{"compound": "tetragonal bismuth(III) oxyiodide", "space_group": "P4/nmm", "method": "HSE06, corrected for spin-orbit coupling", "energy of formation [eV per atom]": -0.77}
{"compound": "1T-chromium ditelluride", "method": "optB88-vdW", "energy of formation [eV per atom]": -0.19}
{"compound": "orthorhombic ZnCs2Ge3Te8", "space_group": "P2_12_12_1", "method": "HSE06+D3", "energy of formation [eV per atom]": -0.47}
{"compound": "indium monoarsenide", "method": "HSE06+D3", "energy of formation [eV per atom]": -0.29, "experiment": "formation enthalpy -58.6 kJ/mol, or -0.304 eV/atom (298 K)"}
{"compound": "antifluorite rubidium(I) oxide", "method": "rev-vdW-DF2", "energy of formation [eV per atom]": -1.07, "experiment": "formation enthalpy -330 kJ/mol (antifluorite, 298 K)"}
{"compound": "rock-salt ytterbium(II) selenide", "space_group": "Fm-3m", "method": "B3LYP", "energy of formation [eV per atom]": -2.19, "experiment": "formation enthalpy -443.9 kJ/mol (298 K, mean of second and third law, EuSe thermal functions used, Knudsen weight loss)"}
{"compound": "monoclinic rhodium monosilicide", "space_group": "P2_1/c", "method": "B3LYP", "energy of formation [eV per atom]": -0.78, "experiment": "RhSi (P213): formation enthalpy -122.17 kJ/mol, or -0.63312 eV/atom"}
{"compound": "B1 strontium monosulfide", "method": "revPBE", "energy of formation [eV per atom]": -2.10, "experiment": "formation enthalpy -473 kJ/mol, or -2.45 eV/atom (298 K)"}
{"compound": "B2 PtSc", "method": "BLYP", "energy of formation [eV per atom]": -1.35, "experiment": "formation enthalpy -209.6 kJ/mol"}
{"compound": "γ-copper monoiodide", "method": "rVV10", "energy of formation [eV per atom]": -0.12, "experiment": "formation enthalpy -67.8 kJ/mol (298.15 K)"}
{"compound": "C14 Mn2Hf", "method": "rev-vdW-DF2", "energy of formation [eV per atom]": -0.30, "experiment": "formation enthalpy -60.9 kJ/mol (powder, high-temperature direct synthesis calorimetry)"}
{"compound": "delta-SnAu", "method": "PET-MAD (a learned potential that was trained on r2SCAN), at its own relaxed structure and not DFT's", "energy of formation [eV per atom]": -0.12, "experiment": "formation enthalpy -31 kJ/mol (nickel arsenide structure)"}
{"compound": "Ca5(BO3)3F", "space_group": "Cm", "method": "MS2", "energy of formation [eV per atom]": -3.05}
{"compound": "3R-zirconium(II) chloride", "method": "DFT-PBE", "energy of formation [eV per atom]": -1.71, "experiment": "ZrCl2 (phase not stated): formation enthalpy -502 kJ/mol (298.15 K)"}
{"compound": "BiTeCl", "space_group": "P63mc", "method": "revPBE", "remark": "it relaxed far from the starting structure", "energy of formation [eV per atom]": -0.62, "experiment": "formation enthalpy -165.2 kJ/mol (298 K, from decomposition vapour pressure data)"}
{"compound": "C14 Mn2Sc", "method": "r2SCAN+rVV10", "energy of formation [eV per atom]": -0.14}
{"compound": "orthorhombic V4Ag11KO16", "space_group": "Pbca", "method": "LAK", "energy of formation [eV per atom]": -1.51}
{"compound": "L12 Cu3Pd", "space_group": "Pm-3m", "method": "DFT-PBE", "energy of formation [eV per atom]": -0.10}
{"compound": "gamma-caesium lead triiodide", "space_group": "Pnma", "method": "optB86b-vdW", "energy of formation [eV per atom]": -1.04, "experiment": "formation enthalpy -538.9 kJ/mol (solution calorimetry in DMSO)"}
{"compound": "monoclinic calcium aluminum silicon nitride", "space_group": "Cc", "method": "r2SCAN0", "energy of formation [eV per atom]": -1.56}
{"compound": "mohite (dicopper tin trisulfide)", "method": "DFT-PBEsol", "energy of formation [eV per atom]": -0.36, "experiment": "formation enthalpy -264 kJ/mol (from its formation enthalpy from sulphides)"}
{"compound": "rock-salt barium monoselenide", "method": "RPBE", "energy of formation [eV per atom]": -2.03, "experiment": "formation enthalpy -89 kcal/mol (298.15 K)"}
{"compound": "langbeinite dithallium dicadmium sulfate", "method": "r2SCAN+D3", "remark": "D3 may have made this false", "energy of formation [eV per atom]": -1.51}
{"compound": "hexagonal Zr5Ge3", "space_group": "P6_3/mcm", "method": "r2SCAN+rVV10", "energy of formation [eV per atom]": -0.90}